Computed values

Within DFT (PBEsol), the FeCo<sub>2</sub>Pt(110) surface (Pmmm) (6.3 Å slab) is found to have a density of states within about 0.2 eV of the Fermi level of 1.102 states/eV per atom, a spin polarisation near the Fermi level of -71.54 % and a largest spin moment on one atom of 2.851 μB.
Ti<sub>3</sub>Co<sub>2</sub>NiSi<sub>3</sub> (Amm2) was studied in DFT (PBE), where its volume equals 13.1 Å³ per atom.
Within PBE+D4, zinc-blende boron phosphide (F-43m) is found to have a volume of 11.4 Å³ per atom. Experimentally, BP (F-43m) has a volume of 11.68 Å³/atom (diffraction).
Within MACE-MPA-0 (machine-learned potential), the MnNiTe<sub>2</sub>(10-10) surface (P-3m1) (3.5 Å slab) is found to have a surface energy of 0.34 J/m².
Within DFT (r2SCAN), NaAgGeS<sub>3</sub> (P2<sub>1</sub>) is found to have a hole mass (harmonic mean over directions) of 1.265 m_e.
the ordered Ga<sub>0.5</sub>Al<sub>0.5</sub>As(11-20) surface (P3m1) (8.0 Å slab) was studied in PET-MAD-S 1.6+D3(BJ) (machine-learned potential), where its surface energy equals 0.84 J/m².
Within PBEsol+D3(BJ), neutral Zn on the Mg site in MgCdZnO<sub>3</sub> (P3m1) (pure-element reservoirs, 24-atom supercell) (remark: doubtful: it includes the strain energy of another functional's geometry) is found to have a defect formation energy of 2.90 eV.
Within WC, aluminum sulfide (R-3c) is found to have an elastic constant C44 of 53.61 GPa, a Poisson's ratio (Hill average) of 0.264, a longitudinal speed of sound in a polycrystal of 7.863 km/s, a transverse speed of sound in a polycrystal of 4.453 km/s and an elastic Debye temperature of 568.9 K.
ZrSn<sub>2</sub>S<sub>6</sub> (C2/m) was studied in r2SCAN+D3(BJ), where its volume equals 23.0 Å³ per atom.
Within DFT (LDA), a (110) film of cesium chloride (approximately 8 Å thick, with Rb on the outermost Cs sites) is found to have a calculated smallest direct gap of 4.153 eV.
Within LAK, a neutral Ge monovacancy (site 3 of 3) in Nb<sub>2</sub>Mo<sub>2</sub>Ge<sub>3</sub>Si<sub>5</sub> (Amm2) (36-atom supercell) is found to have a density of states within about 0.4 eV of the Fermi level of 0.347 states/eV per atom.
Within DFT (PBEsol), a substitutional Ga impurity at the Si site (site 1 of 4) in ordered Sn<sub>0.2</sub>Si<sub>0.8</sub>C (P3m1) (1/16 substitution) is found to have a substitution energy of 1.86 eV.
Within DFT (PBEsol), the MnCoPtNi(110) surface (Pmm2) (6.4 Å slab) is found to have a surface energy of 2.06 J/m².
PdPb<sub>2</sub> (I4/mcm) was studied in SCAN, where its density of states within about 0.4 eV of the Fermi level equals 0.455 states/eV per atom.
SnSiO4 (P321) was studied in MACE-MPA-0 (machine-learned potential), where its volume equals 19.9 Å³ per atom.
Within DFT (r2SCAN), a substitutional B impurity at the C site in HfWC (P3m1) (1/9 substitution) is found to have a density of states within about 0.4 eV of the Fermi level of 0.393 states/eV per atom.